DFT results

compound & space group & case & lab value & method & remark & result \\
\hline
CrHfN$_2$ & P$\bar{6}$, hexagonal & - & - & TPSS & not the ground state; doubtful: it includes the strain energy of another functional's geometry & energy of formation -0.91 eV/atom \\
Ga3AlN4 & P-43m & -0.5% uniaxial strain along [111] & - & PBE & - & energy relative to the unstrained cell 0.341 meV/atom; uniaxial stress, positive in tension -1.779 GPa \\
tetrataenite (FeNi) & - & -3% uniaxial strain along [110] & unstrained Fe0.5Ni0.5 (alloy, Fm-3m): saturation moment per atom 1.56 μB (single crystal, 300 K, disordered, volume magnetization) & LDA & - & net moment 1.46 μB/atom \\
In$_3$Sb & Pmm2, orthorhombic & -3.6% biaxial strain in the (100) plane & - & LDA & - & lattice constant a 3.284 Å; lattice constant b 5.165 Å; lattice constant c 5.860 Å; density 7.789 g/cm³; mean distance to the nearest neighbour 3.193 Å; shortest distance from In to its first shell of neighbours 3.190 Å \\
Ba$_2$CaIrO$_6$ & Fm$\bar{3}$m, cubic & +1.6% uniaxial strain along [001] & - & r2SCAN & not the ground state & net moment 0.00 μB/atom \\
rutile titania & P4$_2$/mnm, tetragonal & - & smallest direct gap 3.2 eV (rutile) & GW (G0W0 from PBE) & - & calculated smallest direct gap 3.179 eV \\
As$_2$MoNb & Pmm2, orthorhombic & +3% biaxial strain in the (010) plane & - & PET-OMAD-S (machine-learned potential) & - & energy relative to the unstrained cell 17.96 meV/atom; mean in-plane stress, positive in tension 5.525 GPa \\
GeSb2Se4 & I-4m2 & at 2 GPa & - & PET-OMAD-S (machine-learned potential) & - & volume 24.5 Å³/atom \\
ordered W$_{0.5}$Mo$_{0.5}$GeSi & Cm, monoclinic & -3% biaxial strain in the (010) plane & - & revTPSS & - & density of states within about 0.4 eV of the Fermi level 0.166 states/eV per atom \\
O$_5$TiW & Amm2, orthorhombic & - & - & r2SCAN+rVV10 & - & density of states within about 0.2 eV of the Fermi level 0.054 states/eV per atom \\
Zn5S2Se2Te & R3m & - & - & PBEsol & - & lattice constant a 3.969 Å; lattice constant c 48.76 Å; density 5.066 g/cm³; mean distance to the nearest neighbour 2.395 Å; shortest distance from Se to its first shell of neighbours 2.419 Å; longest distance from Se to its first shell of neighbours 2.445 Å \\
silver bismuth disulfide & I4$_1$/amd, tetragonal & - & AgBiS2 (P-3m1): volume 22.79 Å³/atom (diffraction) & PET-OMat-S (machine-learned potential) & - & volume 22.8 Å³/atom \\
WMoS2Se2 & P-6m2 & - & - & PBE+D3(BJ) & without LO-TO splitting & top optical phonon 455 cm-1 \\
CuPt-ordered In$_{0.5}$Ga$_{0.5}$Sb & - & at 1.5 GPa & - & CHGNet 0.3.0 (machine-learned potential) & doubtful: it relaxed to a cell whose proportions differ from the given one's by over 8% & volume 31.8 Å³/atom \\
Ca$_3$Ge$_8$La & P$\bar{4}$m2, tetragonal & - & - & PBE+D3 & doubtful: it includes the strain energy of another functional's geometry & energy of formation -0.48 eV/atom \\
S$_2$TlY & R$\bar{3}$m, rhombohedral & on the lattice of TlBiS2 & - & RPBE & - & mean electron mass 1.10 m_e \\
CuILi$_2$S$_3$Te & Cm, monoclinic & +2% biaxial strain in the (010) plane & - & PBE & doubtful & lattice constant c 5.917 Å; longest distance from Li to its first shell of neighbours 2.667 Å; strain normal to the (010) plane -0.888 % \\
Li2TaNbO6 & C2 & +2% uniaxial strain along [010], other dimensions held & - & PBEsol & - & hole mass (harmonic mean over directions) 1.488 m_e; energy relative to the unstrained cell 2.792 meV/atom; uniaxial stress, positive in tension 4.188 GPa \\
In5AlSb6 & Cm & -0.75% uniaxial strain along [010] & - & PBE & - & calculated band gap 0.00 eV \\
AlC$_2$Hf$_3$ MAX phase & P6$_3$/mmc, hexagonal & - & density 10.65 g/cm³ (theoretical density from lattice parameters), a = 3.28, c = 19.66 Å & r2SCAN & - & density 10.69 g/cm³; mean distance to the nearest neighbour 2.377 Å; lattice constant a 3.277 Å; lattice constant c 19.60 Å; mean distance from the Hf site to its first shell of neighbours 2.285 Å \\
YTaO4 & P21 & -0.5% biaxial strain in the (010) plane & unstrained YTaO4 (P2/c): volume 12.21 Å³/atom (diffraction) & PBE & - & volume 12.1 Å³/atom \\
AlN$_2$Y & P3m1, trigonal & - & - & PBEsol & - & elastic constant C33 206.2 GPa; elastic constant C44 35.07 GPa; Poisson's ratio (Hill average) 0.360; longitudinal speed of sound in a polycrystal 6.780 km/s; transverse speed of sound in a polycrystal 3.168 km/s; elastic Debye temperature 439.7 K \\
Co$_3$Fe$_2$Ni$_3$ & P4mm, tetragonal & -3% biaxial strain in the (001) plane & - & PBEsol & - & lattice constant a 3.382 Å; lattice constant c 7.216 Å; density 9.344 g/cm³; mean distance to the nearest neighbour 2.392 Å; shortest distance from Ni to its first shell of neighbours 2.392 Å; longest distance from Ni to its first shell of neighbours 2.485 Å \\
NaLi3Ta2Nb2O12 & Cm & +3% biaxial strain in the (001) plane & - & PBE & - & longest distance from O to its first shell of neighbours 2.487 Å; strain normal to the (001) plane -1.998 % \\
SnSi2O6 & C222 & +3% biaxial strain in the (001) plane & - & PET-OMat-S (machine-learned potential) & - & volume 16.8 Å³/atom \\
AlCuNb$_2$ & Pmmm, orthorhombic & +1% biaxial strain in the (001) plane, other dimensions held & - & BLYP & doubtful & mean Fermi velocity 3.368 10⁵ m/s \\
N$_3$Nb$_2$Zr & P$\bar{3}$m1, trigonal & on the lattice of TaNb2N3 & - & r2SCAN & - & mean distance to the nearest neighbour 2.198 Å; mean distance from the Zr site to its 6 nearest neighbours 2.236 Å \\
AsBGaN & P$\bar{6}$m2, hexagonal & - & - & r2SCAN+D3(BJ) & - & hole mass (harmonic mean over directions) 0.208 m_e \\
BiIn$_3$Pd$_8$ & P$\bar{6}$m2, hexagonal & - & - & MACE-MPA-0 (machine-learned potential) & without LO-TO splitting & top optical phonon 174 cm-1 \\
Ru4Ge3Si & R3 & -1% biaxial strain in the (11-20) plane & - & PET-MAD-S 1.6 (machine-learned potential) & - & volume 13.9 Å³/atom \\
ordered MgIn$_{0.5}$Al$_{1.5}$O$_4$ & R$\bar{3}$m, rhombohedral & - & - & SevenNet-l3i5 (machine-learned potential) & - & energy of formation -2.65 eV/atom \\
rock-salt ZrN & Fm-3m & -0.75% biaxial strain in the (001) plane & unstrained ZrN (Fm-3m): volume 11.99 Å³/atom (diffraction) & PET-MAD-S 1.6 (machine-learned potential) & - & volume 12.0 Å³/atom \\